moissanite-6H (carborundum) was studied in PET-MAD-S 1.6 (machine-learned potential), where its V/N equals 10.4 A^3/atom. When it is measured, the volume is 10.36 Å³/atom (6-layer polytype, diffraction).
Within GGA-PBE, CuPt-ordered Ga2AsSb (R3m) (-1.5% uniaxial strain along [0001]) is found to have a V/N of 27.2 A^3/atom.
Within GGA-PBE, KCdCl3 (Pm-3m) is found to have a V/N of 29.1 A^3/atom.
Within MACE-MPA-0 (machine-learned potential), InCuO (P2/c) (under uniaxial strain of +4.5% in the [100] direction) (remark: doubtful: it relaxed to a cell whose proportions differ from the given one's by over 8%) is found to have a V/N of 18.5 A^3/atom.